Sr2RuNbO6 in P4/mmm, -2% uniaxial strain along [110] / DFT (PBE) / lattice parameter a 4.013 Å / cell parameter along the c axis 7.992 Å / calculated density 6.003 g cm⁻³ / average nearest-neighbor distance 2.132 Å / shortest bond length from Sr to its first coordination sphere 2.705 Å / distance from strontium to the furthest atom in its first coordination sphere 2.965 Å
Nb<sub>6</sub>AlSb in Pm-3, +1.5% uniaxial strain along [111] / DFT (PBE) / lattice parameter a 5.254 Å / calculated density 8.089 g cm⁻³ / average nearest-neighbor distance 2.667 Å / shortest bond length from Sb to its first coordination sphere 2.948 Å / distance from antimony to the furthest atom in its first coordination sphere 2.949 Å / mean transverse normal strain -0.547 %
InGaAsSb in Pmm2, +1.2% biaxial strain in the (100) plane / DFT (PBEsol) / lattice parameter a 4.255 Å / lattice parameter b 4.379 Å / cell parameter along the c axis 6.197 Å / calculated density 5.482 g cm⁻³ / average nearest-neighbor distance 2.595 Å / shortest bond length from In to its first coordination sphere 2.667 Å
Y<sub>2</sub>C<sub>2</sub>IBr, atomically thin sheet / DFT (PBE) / lattice parameter a 3.845 Å / lattice parameter b 7.166 Å / average nearest-neighbor distance 2.219 Å / vertical distance between the top and bottom atoms 6.808 Å / shortest bond length from Br to its first coordination sphere 2.900 Å / distance from bromine to the furthest atom in its first coordination sphere 3.091 Å
CoCuAl in Pmmm / DFT (PBEsol) / lattice parameter a 2.582 Å / lattice parameter b 4.027 Å / cell parameter along the c axis 12.24 Å / calculated density 5.849 g cm⁻³ / average nearest-neighbor distance 2.374 Å
Sr<sub>2</sub>HfTiO<sub>6</sub> in I4/m / DFT (PBEsol) / lattice parameter a 5.599 Å / cell parameter along the c axis 8.050 Å / calculated density 6.549 g cm⁻³ / average nearest-neighbor distance 2.095 Å
YPd3Ge in P4mm / DFT (PBEsol) / lattice parameter a 3.995 Å / cell parameter along the c axis 5.574 Å / calculated density 8.976 g cm⁻³ / average nearest-neighbor distance 2.506 Å / shortest bond length from Y to its first coordination sphere 2.941 Å / distance from yttrium to the furthest atom in its first coordination sphere 3.551 Å
YSc<sub>5</sub>N<sub>6</sub> in Pmmm, -0.8% biaxial strain in the (001) plane / DFT (r2SCAN) / lattice parameter a 3.206 Å / lattice parameter b 4.554 Å / cell parameter along the c axis 9.758 Å / calculated density 4.635 g cm⁻³ / average nearest-neighbor distance 2.252 Å / shortest bond length from Y to its first coordination sphere 2.277 Å
Al<sub>3</sub>PAs<sub>2</sub> in P3m1 / DFT (PBE) / lattice parameter a 3.999 Å / cell parameter along the c axis 9.796 Å / calculated density 3.204 g cm⁻³ / average nearest-neighbor distance 2.431 Å / shortest bond length from Al to its first coordination sphere 2.387 Å / distance from aluminum to the furthest atom in its first coordination sphere 2.480 Å
OsIrSe4 in P2/m, at 1 GPa / rVV10 / lattice parameter a 5.251 Å / lattice parameter b 3.681 Å / cell parameter along the c axis 6.472 Å / calculated density 9.270 g cm⁻³ / average nearest-neighbor distance 2.529 Å / shortest bond length from Os to its first coordination sphere 2.523 Å
Bi<sub>2</sub>SbTe<sub>3</sub> in P3m1, +2.4% uniaxial strain along [1-100] / PBE+D3(BJ) / lattice parameter a 4.455 Å / cell parameter along the c axis 23.45 Å / calculated density 7.718 g cm⁻³ / average nearest-neighbor distance 3.079 Å / shortest bond length from Te to its first coordination sphere 3.018 Å / distance from tellurium to the furthest atom in its first coordination sphere 3.428 Å
sodium nickel oxide (NaNiO<sub>2</sub>) in Cmcm, spins ferromagnetic / DFT (PBEsol) / lattice parameter a 2.839 Å / cell parameter along the c axis 10.43 Å / calculated density 4.801 g cm⁻³ / average nearest-neighbor distance 2.010 Å [expt.: NaNiO2 (monoclinic low-temperature form, C2/m): density = 4.72 g/cm³]
NiCu2Al3 in P4/mmm / DFT (PBEsol) / lattice parameter a 2.953 Å / cell parameter along the c axis 8.579 Å / calculated density 5.920 g cm⁻³ / average nearest-neighbor distance 2.516 Å
MnSbO<sub>3</sub> in C2/c, spins ferromagnetic / DFT (PBE) / lattice parameter a 9.504 Å / lattice parameter b 5.790 Å / cell parameter along the c axis 9.871 Å / calculated density 5.775 g cm⁻³ / average nearest-neighbor distance 1.990 Å / conventional unit cell angle β 107.9 deg
HfSi<sub>3</sub>O<sub>8</sub> in P3m1 / DFT (r2SCAN) / lattice parameter a 5.423 Å / cell parameter along the c axis 9.239 Å / calculated density 2.757 g cm⁻³ / average nearest-neighbor distance 1.633 Å
In<sub>2</sub>Ga<sub>2</sub>SeTe<sub>3</sub> in Fmm2, -1.5% biaxial strain in the (001) plane / DFT (LDA) / lattice parameter a 6.397 Å / lattice parameter b 11.19 Å / cell parameter along the c axis 11.61 Å / calculated density 6.642 g cm⁻³ / average nearest-neighbor distance 2.694 Å / shortest bond length from Ga to its first coordination sphere 2.430 Å
Zr2GeSiO8 in I-4 / DFT (PBE) / lattice parameter a 4.844 Å / cell parameter along the c axis 10.66 Å / calculated density 5.459 g cm⁻³ / average nearest-neighbor distance 1.801 Å
Pb<sub>2</sub>Si<sub>3</sub>C<sub>4</sub>Ge in P3m1, +1.5% biaxial strain in the (0001) plane / rev-vdW-DF2 / lattice parameter a 3.245 Å / cell parameter along the c axis 17.07 Å / calculated density 6.607 g cm⁻³ / average nearest-neighbor distance 2.081 Å / shortest bond length from Si to its first coordination sphere 1.854 Å / distance from silicon to the furthest atom in its first coordination sphere 1.967 Å
LaScS<sub>3</sub> in Pnma, -1.5% biaxial strain in the (010) plane / DFT (PBEsol) / lattice parameter a 7.051 Å / lattice parameter b 9.631 Å / cell parameter along the c axis 6.360 Å / calculated density 4.307 g cm⁻³ / average nearest-neighbor distance 2.576 Å / shortest bond length from La to its first coordination sphere 2.824 Å
beta-gallium(II) sulfide in P6<sub>3</sub>/mmc, -1.5% biaxial strain in the (0001) plane / PBE+D3(BJ) / lattice parameter a 3.537 Å / cell parameter along the c axis 15.56 Å / calculated density 4.011 g cm⁻³ / average nearest-neighbor distance 2.326 Å / shortest bond length from S to its first coordination sphere 2.326 Å / distance from sulfur to the furthest atom in its first coordination sphere 2.326 Å [expt.: unstrained GaS (P63/mmc): a = 3.585, c = 15.5 Å (diffraction); unstrained GaS (hexagonal (lamellar), P63/mmc): density = 3.86 g/cm³]
InGa2Al2Sb5 in R3m, -1% biaxial strain in the (0001) plane / DFT (PBE) / lattice parameter a 4.413 Å / cell parameter along the c axis 54.93 Å / calculated density 4.930 g cm⁻³ / average nearest-neighbor distance 2.703 Å / shortest bond length from Al to its first coordination sphere 2.685 Å / distance from aluminum to the furthest atom in its first coordination sphere 2.703 Å
Sr<sub>2</sub>BiNbO<sub>6</sub> in P4/mmm / DFT (PBE) / lattice parameter a 4.280 Å / cell parameter along the c axis 8.512 Å / calculated density 6.104 g cm⁻³ / average nearest-neighbor distance 2.247 Å
Sb2Se2Te, sheet / DFT (PBE) / lattice parameter a 4.149 Å / average nearest-neighbor distance 2.930 Å / vertical distance between the top and bottom atoms 6.998 Å
Ag<sub>2</sub>CuAl in P3m1, at 5 GPa / DFT (r2SCAN) / lattice parameter a 2.808 Å / cell parameter along the c axis 8.648 Å / calculated density 8.609 g cm⁻³ / average nearest-neighbor distance 2.604 Å / mean Al-site bond distance (CN = 12) 2.711 Å